{"compound": "tetragonal In4Ga3AlN8 (indium gallium aluminum nitride)", "space_group": "P-4, No. 81", "system": "biaxially strained by +1% in the (001) plane", "method": "PBEsol", "hole mass (harmonic mean over directions) [m_e]": 0.205, "energy relative to the unstrained cell [meV/atom]": 1.408, "mean in-plane stress, positive in tension [GPa]": 1.779}
{"compound": "hexagonal NdIr3B2 (neodymium iridium boride)", "space_group": "P6/mmm, No. 191", "method": "MACE-MPA-0 (machine-learned potential)", "formation energy [eV per atom]": -0.64}
{"compound": "monoclinic C1 N3 Nb2 V2", "space_group": "Cm, No. 8", "system": "under uniaxial strain of -2% in the [001] direction", "method": "PBE", "volume [Å³ per atom]": 10.0}
{"compound": "trigonal Al2 C1 N1 Zr4", "space_group": "P-3m1, No. 164", "method": "SCAN", "remark": "doubtful: it includes the strain energy of another functional's geometry", "formation energy [eV per atom]": -1.01}
{"compound": "monoclinic O7 Sc1 Si2 Y1", "space_group": "C2, No. 5", "method": "LDA", "electron effective mass [electron masses]": 1.80}
{"compound": "LaIr3", "space_group": "R-3m", "system": "at 12 GPa", "method": "PBEsol", "lattice constant a [Å]": 5.254, "lattice constant c [Å]": 25.98, "density [g/cm³]": 17.22, "mean distance to the nearest neighbour [Å]": 2.704, "mean distance from the Ir site to its first shell of neighbours [Å]": 2.825, "measured": "LaIr3 (rhombohedral PuNi3 type, R-3m) at ambient pressure: a = 5.32, c = 26.34 Å (hexagonal setting, diffraction)"}
{"compound": "cubic disodium oxide", "space_group": "Pn-3m, No. 224", "method": "PBEsol+D3", "volume [Å³ per atom]": 20.5, "measured": "Na2O (Fm-3m): volume 14.25 Å³/atom (diffraction)"}
{"compound": "willemite-II trisilicon tetranitride", "space_group": "I-43d, No. 220", "method": "r²SCANh", "calculated smallest direct gap [eV]": 5.703, "measured": "Si3N4 (γ, spinel, Fd-3m): band gap 5.05 eV (direct)"}
{"compound": "hexagonal MgFe3C2 (magnesium iron carbide)", "space_group": "P6/mmm, No. 191", "method": "PBE", "formation energy [eV per atom]": 0.08}
{"compound": "rhombohedral Ti-Zr-Al compound TiZr2Al", "space_group": "R-3m, No. 166", "system": "uniaxial ε_[11-20] = +1.6%, ε_⊥ = 0", "method": "SevenNet-0 (machine-learned potential)", "energy relative to the unstrained cell [meV/atom]": 2.217, "uniaxial stress, positive in tension [GPa]": 2.169}
{"compound": "L12 lanthanum tristannide", "system": "under uniaxial strain of +2.25% in the [001] direction", "method": "LDA", "remark": "doubtful", "density of states within about 0.2 eV of the Fermi level [states/eV per atom]": 0.612, "mean Fermi velocity [10⁵ m/s]": 5.930}
{"compound": "Li2MnFeO4", "space_group": "P2", "system": "-1% biaxial strain in the (001) plane", "method": "PBEsol", "calculated band gap [eV]": 0.00}